DFT results

## SrAuSi3 (I4mm)
vdW-DF-cx results
longitudinal acoustic velocity (vL): 4.81 km/s
transverse sound velocity vt: 2.61 km/s
characteristic Debye temperature Θ: 322 K
experiment: Debye temperature 410 K (BaNiSn3 type, polycrystal, calorimetric, specific heat)

## tetragonal strontium molybdate, geometry: r2SCAN
DFT-HSE06 results
computed electronic band gap: 5.24 eV

## indium nitride (InN)
r2SCAN+D4 results
shear modulus of a randomly oriented polycrystal: 56.6 GPa
polycrystalline elastic modulus E: 150 GPa
aggregate Poisson's ratio: 0.325
C11: 226 GPa
C12: 113 GPa
C13: 94.2 GPa
experiment: C12 104 GPa (298 K); InN (P63mc): C11 225 GPa (film, grazing-incidence inelastic x-ray scattering), C13 108 GPa (film, grazing-incidence inelastic x-ray scattering)

## smithsonite (zinc carbonate) (R-3c)
DFT-r2SCAN results
cohesion energy: 5.07 eV/atom

## cobalt diphosphide (CoP2) (P2_1/c)
optB86b-vdW results
formation energy per atom: -0.59 eV/atom

## beta-NbPt3
revTPSS results
a: 4.872 angstrom
b-axis length: 5.540 angstrom
c: 9.286 angstrom
β: 100.69 deg
experiment: b = 5.537 Å (on the paper's own axes)

## L12 PdAu3 (Pm-3m)
HSEsol results
formation energy per atom: -0.10 eV/atom
experiment: PdAu3 (alloy, Fm-3m): formation enthalpy -32 kJ/mol (298 K, direct reaction calorimetry)

## aluminum (Al)
PET-OMAD, Reuss's bound at 300 K, on a structure that the potential relaxed and DFT didn't results
incompressibility: 73 GPa
experiment: bulk modulus 75 GPa (adiabatic)